Computed values

## Fe$_4$NbTi (No. 216)
DFT-r2SCAN results
enthalpy of formation: -0.11 eV atom⁻¹

## YNaB$_{12}$ (No. 225)
DFT-r2SCAN results
enthalpy of formation: -0.35 eV atom⁻¹

## Sn$_2$CeLiBr$_8$ (No. 10)
r2SCAN+U results
enthalpy of formation: -1.41 eV atom⁻¹

## Ir$_2$NiTi (No. 123)
DFT-r2SCAN results
enthalpy of formation: -0.68 eV atom⁻¹

## Ru$_4$ScGe$_3$ (No. 139)
DFT-r2SCAN results
enthalpy of formation: -0.46 eV atom⁻¹

## Al$_6$HfLi (No. 123)
DFT-r2SCAN results
enthalpy of formation: -0.25 eV atom⁻¹

## InNiBa$_2$ (No. 8)
r2SCAN+rVV10 results
enthalpy of formation: -0.18 eV atom⁻¹

## ZrAuAl2 (Cmcm)
DFT-r2SCAN results
enthalpy of formation: -0.58 eV atom⁻¹

## Ni$_2$Sr$_3$Sb$_4$ (No. 12)
r2SCAN+rVV10 results
enthalpy of formation: -0.76 eV atom⁻¹

## PuY$_2$Tl$_3$Te$_6$ (No. 12)
r2SCAN+rVV10 results
enthalpy of formation: -1.18 eV atom⁻¹

## barium monosilicide (No. 63)
DFT-r2SCAN results
enthalpy of formation: -0.53 eV atom⁻¹
experiment: formation enthalpy = -100.2 kJ/mol (powder, Knudsen effusion vapour pressures)

## In$_3$Pd$_2$Sr (No. 63)
DFT-r2SCAN results
enthalpy of formation: -0.61 eV atom⁻¹

## WVTi (No. 156)
DFT-r2SCAN results
enthalpy of formation: -0.02 eV atom⁻¹

## SnY$_6$P$_2$Te$_3$ (No. 12)
r2SCAN+rVV10 results
enthalpy of formation: -1.63 eV atom⁻¹

## thulium cobalt silicide TmCo2Si2 (I4/mmm, #139)
DFT-r2SCAN results
enthalpy of formation: -0.78 eV atom⁻¹

## Nb2Co2AlBi (I-42d)
DFT-r2SCAN results
enthalpy of formation: -0.18 eV atom⁻¹